First-principles data

With r2SCAN+D3(BJ), we obtain for CuInSb (space group I4mm, No. 107) a density of states within about 0.2 eV of the Fermi level of 0.380 states/eV per atom and a mean Fermi velocity of 9.852 10⁵ m/s.

With r2SCAN meta-GGA, we obtain for B2Nb4PtSe (space group P-6m2, No. 187) an energy of formation of -0.67 eV per atom.

Calculations on BiKO6Ru2 (space group P4/mmm, No. 123) with DFT (PBEsol) yield a volume of 11.9 Å³ per atom.

Calculations on Ag2MgSc (space group P4/mmm, No. 123) (on the lattice of MgYAg2) with r2SCAN+SOC yield a density of states within about 0.2 eV of the Fermi level of 0.586 states/eV per atom and a mean Fermi velocity of 5.573 10⁵ m/s.

Calculations on Al2MgSe4 (space group P-42m, No. 111) (P222 order) with BEEF-vdW yield an energy relative to the P-42m order of -0.001 meV/atom.

Calculations on Bi2FeNiZr4 (space group Pm, No. 6) with MACE-MPA-0 (machine-learned potential) yield a lowest optical phonon at the zone centre (negative if imaginary) of 58.19 cm⁻¹.

With r2SCAN+D3(BJ)-ATM, we obtain for laitakarite (Bi4Se3) (-1.2% uniaxial strain along [11-20]) a volume of 30.8 Å³ per atom. In the lab, unstrained Bi4Se3 (R-3m) shows a volume of 30.08 Å³/atom (diffraction).

With r2SCAN meta-GGA, we obtain for KLiVF6 (space group P312) an energy of formation of -3.12 eV per atom.

Calculations on rutile-type O2Zr (space group P42/mnm, No. 136) with MACE-MPA-0 (machine-learned potential) yield an energy of formation of -3.48 eV per atom. As measured, O2Zr (baddeleyite, P21/c) has a formation enthalpy of -1097.5 kJ/mol (298.15 K).

With BEEF-vdW, we obtain for Mo3Ti (space group Fm-3m, No. 225) (+1% biaxial strain in the (111) plane) a density of states within about 0.2 eV of the Fermi level of 0.835 states/eV per atom, a mean Fermi velocity of 5.412 10⁵ m/s, an energy relative to the unstrained cell of 2.330 meV/atom and a mean in-plane stress, positive in tension of 2.688 GPa.

Calculations on Ge2SSe5Sn (space group Cm, No. 8) (+2.4% biaxial strain in the (001) plane) with HSE06+D3 yield a calculated band gap of 0.99 eV.

With PET-OMAD-S (machine-learned potential), we obtain for AlP5Y4 (space group I4/m, No. 87) a lowest optical phonon at the zone centre (negative if imaginary) of -99.48 cm⁻¹.